Computed values

HSE run on PbZrO3 (Cm) finished: theoretical Eg (direct) = 3.66 eV, theoretical band gap with SOC = 3.41 eV, theoretical direct gap Eg,dir with spin-orbit coupling included = 3.41 eV
r²SCAN+U+rVV10 run on monoclinic Br8CuK3Na3 (C2/m) finished: theoretical Eg (direct) = 1.15 eV
r²SCAN+U run on triclinic FeH2Li2O10P2V (P-1) finished: theoretical Eg (direct) = 1.56 eV
HSE run on SiC2N6H12F6 (C2/m) finished: theoretical Eg (direct) = 6.73 eV, theoretical band gap with SOC = 6.73 eV
HSE run on monoclinic FMoO4Tm (P2_1/c) (remark: 4f levels left out) finished: theoretical Eg (direct) = 5.36 eV
HSE run on triclinic C19H21NO3 (P1) finished: theoretical Eg (direct) = 5.07 eV, theoretical band gap with SOC = 5.04 eV
HSE run on SrP2 (P21/c) finished: theoretical Eg (direct) = 1.70 eV, theoretical band gap with SOC = 1.43 eV; vs experiment: smallest direct gap = 1.5 eV (UV-vis spectroscopy), band gap = 1.3 eV (UV-vis spectroscopy)
HSE run on LiBiPt2O4 (P4/nmm) finished: theoretical Eg (direct) = 2.05 eV, theoretical band gap with SOC = 1.22 eV, theoretical direct gap Eg,dir with spin-orbit coupling included = 1.64 eV
HSE run on monoclinic CsFO3S (P2_1/c) finished: theoretical Eg (direct) = 7.42 eV, theoretical band gap with SOC = 7.42 eV
HSE run on hexagonal LaO2Rb (P6_3/mmc) finished: theoretical Eg (direct) = 5.03 eV, theoretical band gap with SOC = 4.95 eV
HSE run on monoclinic Al2S6SnSr (C2/c) finished: theoretical Eg (direct) = 1.72 eV, theoretical band gap with SOC = 1.69 eV, theoretical direct gap Eg,dir with spin-orbit coupling included = 1.70 eV
HSE run on Au2(SeO3)2(SeO4) (Cmc21) finished: theoretical Eg (direct) = 2.81 eV, theoretical band gap with SOC = 2.78 eV, theoretical direct gap Eg,dir with spin-orbit coupling included = 2.90 eV